1. NdCuOTe (P4/nmm): DFT-r2SCAN volume 19.8 Å³/atom
2. Rb3CrS4 (Fmm2): DFT-r2SCAN volume 31.1 Å³/atom
3. AuScSe2 (R-3m, #166): r2SCAN+rVV10 volume 25.6 Å³/atom
4. BaNi3Zn5 (Cmcm): r2SCAN+rVV10 volume 16.5 Å³/atom
5. TlIn2F7 (Cmmm, #65): DFT-HSE06 volume 15.6 Å³/atom
6. CsSrVO4 (P21/m, #11): DFT-PBE volume 21.7 Å³/atom
7. SrMn2H6 (Fd-3m, #227): DFT-r2SCAN volume 8.8 Å³/atom
8. Cs2NaTcCl6 (Fm-3m, #225): DFT-r2SCAN volume 27.9 Å³/atom
9. ordered K0.5Na1.5O (R-3m, #166): r2SCAN+rVV10 volume 15.9 Å³/atom
10. Mg2TaB4 (P6/mmm): DFT-r2SCAN volume 11.3 Å³/atom
11. Na5WO4N (Cmc21, #36): r2SCAN+rVV10 volume 13.4 Å³/atom
12. tetragonal InTe: DFT-PBE volume 33.6 Å³/atom; vs experiment: InTe (Fm-3m): volume 29.22 Å³/atom (diffraction)
13. Cs2KCd3P3 (P4/nmm, #129): DFT-r2SCAN volume 28.6 Å³/atom
14. UMoO5 (P2221): r2SCAN+rVV10 volume 13.8 Å³/atom; vs experiment: UMoO5 (Pcca): volume 13.80 Å³/atom (293 K, diffraction)
15. LiPrSb2 (P4/nmm): r2SCAN+rVV10 volume 25.9 Å³/atom
16. Ag3CuF6 (P-31c, #163): r2SCAN+rVV10 volume 13.9 Å³/atom
17. ordered CdTe0.6Se0.4 (R3m, #160): r2SCAN+D3 volume 32.0 Å³/atom
18. La2Al2Br (R-3m, #166): DFT-PBE volume 27.8 Å³/atom
19. SrFeO2Cl (Cmcm, #63): r2SCAN+U volume 15.8 Å³/atom
20. KNiO2 (Ima2, #46): r2SCAN+U volume 15.2 Å³/atom
21. BeIn2S4 (I-42m, #121): DFT-r2SCAN volume 22.8 Å³/atom
22. KMgBe3F9 (R3, #146): r2SCAN0 volume 13.9 Å³/atom
23. V3Tc2F15 (Cc, #9): r2SCAN+U volume 13.1 Å³/atom
24. K2NaAlP2 (Ibam): r2SCAN+rVV10 volume 24.8 Å³/atom
25. CsCr5Te8 (C2/m): DFT-PBE volume 27.9 Å³/atom
26. FeAsO4 (Cmmm, #65): r2SCAN+U volume 9.9 Å³/atom; vs experiment: FeAsO4 (P21/c): volume 12.36 Å³/atom (diffraction)
27. Ba2S3 (Immm): DFT-PBE volume 31.1 Å³/atom
28. KFeHfTe4 (Cm, #8): DFT-r2SCAN volume 34.0 Å³/atom
29. Cs10Cu9Br6Cl14 (Cmm2): DFT-r2SCAN volume 35.4 Å³/atom
30. pseudo-hollandite RbCr5Se8: DFT-r2SCAN volume 22.1 Å³/atom
31. LaMg2Ni7B2 (R-3m): DFT-r2SCAN volume 12.6 Å³/atom
32. Ba4Mn3O9 (P-6m2): r2SCAN+U volume 15.2 Å³/atom